Simulation summary

Formula	Symmetry	Case	Method	Remark	Result	experiment
InGaPAs	Pm	+2.4% biaxial strain in the (100) plane	HSE06@PBE	-	calculated smallest direct gap 0.966 eV	-
rock-salt caesium chloride	-	-1% strain applied along the [111] axis	HSE06@PBE	-	calculated smallest direct gap 6.354 eV	unstrained CsCl (Pm-3m): band gap = 8.3 eV
Rh5B4	P63/mmc	+1.2% biaxial strain in the (10-10) plane	PBEsol	doubtful	density of states within about 0.4 eV of the Fermi level 0.329 states/eV per atom	-
rutile germanium oxide	#136	-1% strain applied along the [001] axis	PET-OMat-S+D3(BJ) (machine-learned potential)	without LO-TO splitting	top optical phonon 804 cm-1	unstrained GeO2 (rutile-type, P42/mnm): highest zone-centre phonon = 873 cm⁻¹ (300 K, micro-Raman spectroscopy)
Zr₂PtZn	#99	-	revPBE	-	volume 19.1 Å³/atom	-
Cd₂AsCl	#166	-	PBE	-	lattice constant a 4.143 Å; lattice constant c 19.88 Å; density 5.651 g/cm³; mean distance to the nearest neighbour 2.842 Å	-
SnGeRhVTe₆	-	freestanding sheet, in-plane ε_xx = ε_yy = +2.4%	r²SCAN	doubtful	electron affinity 4.79 eV	-
AlVC2	R3m	-	PET-OMat-S (machine-learned potential)	-	elastic constant C44 50.77 GPa; Poisson's ratio (Hill average) 0.346; longitudinal speed of sound in a polycrystal 8.218 km/s; transverse speed of sound in a polycrystal 3.984 km/s; elastic Debye temperature 582.3 K	-
rock-salt sodium fluoride	-	-	GW (G0W0 from PBE)	-	calculated smallest direct gap 10.41 eV	band gap = 11.5 eV
thortveitite-type dicalcium diarsenate	-	-	PBE+D3(BJ)	doubtful	hole mass (harmonic mean over directions) 2.074 m_e	-
WC-type MoN	P-6m2	-	PBEsol	-	density 9.207 g/cm³; mean distance to the nearest neighbour 2.168 Å; lattice constant a 2.846 Å; lattice constant c 2.827 Å; shortest distance from Mo to another atom 2.168 Å	a = 2.86, c = 2.8 Å (Bh (WC type)); MoN (hexagonal): density = 9.2 g/cm³ (298 K)
EuNb₂O₆	#123	-	PBEsol	doubtful	density of states within about 0.2 eV of the Fermi level 0.559 states/eV per atom; spin polarisation near the Fermi level 79.40 %	-
MnFePt₃Ni₃	#115	-	r²SCAN	-	net moment 1.31 μB/atom	-
TiNb3Al2C2	P-3m1	-1% biaxial strain in the (0001) plane	PBE	-	calculated band gap 0.00 eV	-
hafnium germanate	#115	-	PW91	-	volume 11.0 Å³/atom	HfGeO4 (I41/a): volume = 10.34 Å³/atom (diffraction)
Mg₄PTe₂Br	#25	-	PBE	-	hole mass (harmonic mean over directions) 0.700 m_e	-
10H-zinc(II) sulfide	#186	-1% strain applied along the [112̄0] axis	LDA	-	hole mass (harmonic mean over directions) 0.401 m_e	unstrained ZnS (wurtzite, P63mc): hole mass = 0.6 m_e
wurtzite indium(III) antimonide	#186	-	PBE	without LO-TO splitting	top optical phonon 167 cm-1	InSb (zinc blende, F-43m): highest zone-centre phonon = 180 cm⁻¹ (Raman spectroscopy)
SnSiO4	Cmmm	+2.4% biaxial strain in the (001) plane, other dimensions held	PBEsol	-	lowest optical phonon at the zone centre (negative if imaginary) 158.4 cm⁻¹	-
TaNbO₅	#11	(001) biaxial strain, ε_∥ = -4.5%, ε_⊥ = 0	PBE0@PBE	-	calculated band gap 4.35 eV	-
TlBi₂	#191	-	vdW-DF-cx	without LO-TO splitting	top optical phonon 78 cm-1	-
RuWO5	I4mm	-	r²SCAN	-	density of states within about 0.2 eV of the Fermi level 0.359 states/eV per atom; spin polarisation near the Fermi level -40.96 %; largest spin moment on one atom 0.746 μB	-
WPI	-	sheet, -3% biaxial strain in its plane	r²SCAN	-	density of states within about 0.2 eV of the Fermi level 0.641 states/eV per atom; energy relative to the unstrained cell 23.34 meV/atom; mean in-plane stress, positive in tension -3.723 N/m	-
MgPb4SSe4	I4mm	+1.6% biaxial strain in the (110) plane	PBE	-	strain normal to the (110) plane -0.294 %	-
InGa3O6	R3	+1.2% uniaxial strain along [0001]	HSE06@PBE	-	calculated smallest direct gap 3.472 eV	In0.5Ga1.5O3 (alloy, monoclinic beta-Ga2O3 type (dominant), C2/m): band gap = 4.55 eV (film)
Sc₂V₂PtCu	#123	under 4 GPa pressure	WC	-	density of states within about 0.2 eV of the Fermi level 0.905 states/eV per atom	-
ordered Sn₀.₅Ge₀.₅Se	#166	-0.5% isotropic strain within the (0001) plane	PBE	-	volume 25.3 Å³/atom	-
AuCuSn₂	#156	-1.2% isotropic strain within the (0001) plane	r²SCAN	-	volume 20.4 Å³/atom	-
La₂ScGaO₆	#123	-	PBE	-	energy of formation -2.99 eV/atom	-
MnFeB₂	#26	-	PBE	doubtful: it includes the strain energy of another functional's geometry	energy of formation -0.46 eV/atom	-
WMnFe₄	#186	-	rSCAN	doubtful: it includes the strain energy of another functional's geometry	energy of formation 0.16 eV/atom	-
Sn3SiC4	P-43m	-1.6% biaxial strain in the (001) plane	SevenNet-l3i5 (machine-learned potential)	-	volume 14.5 Å³/atom	-